Simulation summary

According to HSEsol, Li2In2SiS6 [Cc] has a calculated minimum direct band gap of 3.23 eV. Experimentally, it has a band gap of 3.61 eV (powder).

At the r2SCAN-L level, KCu$_{3}$S$_{2}$ [C2/m] shows a calculated minimum direct band gap of 0.73 eV. Experiment gives it a band gap of 1.46 eV (powder, UV-vis absorption).

According to an optimally tuned hybrid with spin-orbit coupling, marcasite-type osmium diantimonide (geometry optimized with r2SCAN) has a calculated minimum direct band gap of 0.97 eV.

According to r2SCANh, Pb$_{4}$V$_{2}$O$_{4}$(Se$_{2}$O$_{5}$)(SeO$_{3}$)$_{4}$ [Fdd2] (geometry optimized with r2SCAN) has a calculated minimum direct band gap of 3.33 eV.

According to HISS, CsGeB3O7 [Pna21] (on the r2SCAN structure) has a calculated minimum direct band gap of 7.76 eV. Experimentally, it has a band gap of 5.76 eV.

According to PBE0, Pb$_{4}$(BO$_{3}$)$_{2}$(SO$_{4}$) [P2$_{1}$/c] has a calculated minimum direct band gap of 5.06 eV. Measurements on Pb4(BO3)2(SO4) (P21/c) find a band gap of 4.03 eV (monoclinic).

At the PBE level, Na$_{2}$Ta$_{4}$O$_{11}$ [R$\bar{3}$c] shows a calculated minimum direct band gap of 3.61 eV. Measurements on it find a smallest direct gap of 4.5 eV (powder, UV-vis diffuse reflectance).

According to an optimally tuned hybrid with spin-orbit coupling, beta-GeS2 [P21/c] (on the r2SCAN+rVV10 structure) has a calculated minimum direct band gap of 4.27 eV.

At the r2SCAN+rVV10, corrected for spin-orbit coupling level, cubic BaSnO3 [Pm-3m] shows a calculated minimum direct band gap of 2.10 eV. As measured, BaSnO3 (Pm-3m) has a smallest direct gap of 3.5 eV (single crystal, onset of direct absorption, approximate, ellipsometry).

According to r²SCAN, chalcopyrite-type zinc germanium phosphide has a calculated minimum direct band gap of 1.64 eV. Experimentally, it has a smallest direct gap of 2.39 eV (300 K, reflectance spectra).

According to B3LYP, n = 2 Ruddlesden–Popper Sr$_{3}$Ti$_{2}$O$_{7}$ (geometry optimized with r2SCAN) has a calculated minimum direct band gap of 4.02 eV.

At the HISS level, defect chalcopyrite CdGa2S4 [I-4] (on the r2SCAN structure) shows a calculated minimum direct band gap of 3.82 eV. In the lab, it shows a smallest direct gap of 3.25 eV (thiogallate, 300 K, forbidden transition, optical).

At the optB86b-vdW level, Zn$_{2}$MoO$_{4}$(SeO$_{3}$) [P2$_{1}$] shows a calculated minimum direct band gap of 3.63 eV.

According to r2SCAN+D4, Ba2NiWO6 [Fm-3m] has a calculated minimum direct band gap of 3.08 eV. In experiments on it, the band gap is 3.2 eV (powder, UV-visible diffuse reflectance).

According to B3LYP, orthorhombic perovskite samarium scandate (remark: 4f levels left out) has a calculated minimum direct band gap of 6.45 eV. Experiment gives SmScO3 (Pnma) a band gap of 5.55 eV (film, ellipsometry).

At the HISS level, K$_{3}$Ta$_{2}$AsS$_{11}$ [Cc] (geometry optimized with r2SCAN) shows a calculated minimum direct band gap of 3.26 eV. In the lab, K3Ta2AsS11 (Cc) shows an optical gap of 2.21 eV (powder, electronic absorption spectroscopy).